tetragonal La2MgRh4Ge3 (No. 115) by r2SCAN -> volume 18.8 Å³/atom
tetragonal LiMgPS4 (No. 82) by r2SCAN -> volume 22.8 Å³/atom
orthorhombic KHg2CoO4 (No. 23) by r2SCAN+U -> volume 16.2 Å³/atom
cubic RbK2IrH6 (No. 225) by r2SCAN -> volume 15.3 Å³/atom
tetragonal Rb2PtBr2Cl4 (No. 139) by r2SCAN+rVV10 -> volume 27.9 Å³/atom
NaBaSc(BO3)2 (R-3) by r2SCAN -> volume 12.5 Å³/atom
monoclinic K2CuFe(CN)6 (No. 12) by r2SCAN -> volume 15.6 Å³/atom; vs measured: K2CuFe(CN)6 (P-1): volume = 15.84 Å³/atom (diffraction)
tetragonal FrGaH4 (No. 137) by r2SCAN -> volume 21.4 Å³/atom
monoclinic CsErGeSe3 (No. 11) by r2SCAN+rVV10 -> volume 31.6 Å³/atom
monoclinic Rb3Ac2PuO6 (No. 12) by r2SCAN -> volume 20.4 Å³/atom
TlTi2Cl6 (C2/m) by r2SCAN+U+rVV10 -> volume 27.7 Å³/atom
trigonal Lu2O2Se (No. 164) by r2SCAN -> volume 16.2 Å³/atom
PtCuAu (I4mm) by r2SCAN -> volume 14.7 Å³/atom
monoclinic NH4Au(SCN)2 (No. 15) by r2SCAN+rVV10 -> volume 13.7 Å³/atom; vs measured: volume = 14.14 Å³/atom (150 K, diffraction)
tetragonal Ba3CoN2F (No. 123) by r2SCAN -> volume 21.4 Å³/atom
monoclinic Mg2ZrPd8 (No. 12) by r2SCAN -> volume 15.7 Å³/atom
orthorhombic NaCuThTe3 (No. 63) by r2SCAN+rVV10 -> volume 30.1 Å³/atom
Ca2Rh5ZnP2 (P4/mbm) by r2SCAN -> volume 15.6 Å³/atom
tetragonal ScRh2IrB (No. 123) by r2SCAN -> volume 13.8 Å³/atom
tetragonal Nb4Pt5Ge5 (No. 82) by r2SCAN -> volume 19.3 Å³/atom
tetragonal Tl2CeS2Br2 (No. 139) by r2SCAN+rVV10 -> volume 32.9 Å³/atom
RaScAtO6 (P312) by r2SCAN -> volume 17.3 Å³/atom
orthorhombic Cu(PF6)F (No. 74) by r2SCAN+U -> volume 12.9 Å³/atom
Sc4Ru2Cu (R-3m) by r2SCAN -> volume 18.4 Å³/atom